Calculated properties

When beta-mercury sulfide is calculated with vdW-DF3-opt2, the volume is 26.3 Å³ per atom. As measured, it has a volume of 25.05 Å³/atom (diffraction).
When BeTe [F-43m] is calculated with PET-OMAD-S (machine-learned potential), the volume is 22.1 Å³ per atom.
We ran r2SCAN on SnCs₂F₃Br [I4mm] and found that its volume is 30.2 Å³ per atom.
When C15 Ni₂Hf is calculated with HSE06, the volume is 13.6 Å³ per atom. As measured, Ni2Hf (Fd-3m) has a volume of 13.72 Å³/atom (diffraction).